Calculated properties

Ni₆Au₂SnPb₁₁ intermetallic (Pm, monoclinic) was studied in HSE06, where its calculated band gap E_g equals 0.0 eV. Within MS2, barium aluminum oxide (BaAl₂O₄) (P6₃22, hexagonal) is found to have a calculated band gap E_g of 4.3 eV. When BaAl2O4 (P63) is measured, the optical gap is 6.5 eV (roughly, at 10 K, by ultraviolet excitation spectroscopy, on a powder). Ti4Mn3Pd (P4/mmm) (+1.6% uniaxial strain along [110]) was studied in LDA, where its calculated band gap E_g equals 0.0 eV. Within PBE0, Zn4S3Te (R3m) (at 6 GPa) is found to have a calculated band gap E_g of 2.0 eV. TiMoNi4Ag2 (P-4m2) was studied in PBEsol, where its calculated band gap E_g equals 0.0 eV. Within SCAN, anti-CdI2-type Ti2O (P-3m1) (-3% uniaxial strain along [1-100]) is found to have a calculated band gap E_g of 0.0 eV. Co₄Pd intermetallic (I4/mmm, tetragonal) (+1.5% biaxial strain in (100), no Poisson relaxation) was studied in PBEsol, where its calculated band gap E_g equals 0.0 eV. cubic CdTe (applied [001]–[110] shear of +3%) was studied in r2SCAN, where its calculated band gap E_g equals 1.1 eV. Measurements on unstrained CdTe (F-43m) find a band gap of 1.44 eV (298 K).